When InSbSe<sub>2</sub> (space group C2/m) is calculated with PET-MAD-S 1.6 (machine-learned potential), the volume is 30.5 Å³/atom.
When PbSi<sub>6</sub>C<sub>3</sub>Ge<sub>4</sub> (space group R3m) is calculated with DFT (r2SCAN), the volume is 17.5 Å³/atom.
We ran rev-vdW-DF2 on Ta<sub>2</sub>NbS<sub>6</sub> (tantalum niobium sulfide) (space group P-31m) and found that its volume is 19.1 Å³/atom.
When A15 Mo3Ge (space group Pm-3n) is calculated with DFT (PBEsol), the volume is 14.8 Å³/atom.
When C3H5N9 (space group P-1) (at 1.5 GPa) is calculated with r²SCAN+D3(BJ), the volume is 8.8 Å³/atom. Experimentally, C3H5N9 (P-1) at ambient pressure has a volume of 9.92 Å³/atom (150 K, diffraction).
When SrEu3Mg4 (space group P4/mmm) is calculated with DFT (PBEsol), the volume is 31.8 Å³/atom.
When Ni<sub>2</sub>AuZn intermetallic (space group I4/mmm) is calculated with r²SCAN-L, the volume is 13.2 Å³/atom.
When Y3ScO6 (space group R-3) (at 16 GPa) is calculated with PET-OMat-S (machine-learned potential), the volume is 13.1 Å³/atom.
When MgSnGeO<sub>5</sub> (space group C2/c) is calculated with DFT (r2SCAN), the volume is 11.9 Å³/atom.
We ran DFT (r2SCAN) on Ca<sub>3</sub>V<sub>2</sub>O<sub>8</sub> (calcium vanadium oxide) (space group C2/m) (under uniaxial strain of -1.5% in the [010] direction) and found that its volume is 12.9 Å³/atom.
We ran DFT (r2SCAN) on Cs<sub>2</sub>TlGaCl<sub>6</sub> (cesium thallium gallium chloride) (space group P4/mmm) and found that its volume is 31.4 Å³/atom.
We ran DFT (PBEsol) on BaGaO<sub>3</sub> (barium gallium oxide) (space group Pm-3m) and found that its volume is 12.7 Å³/atom.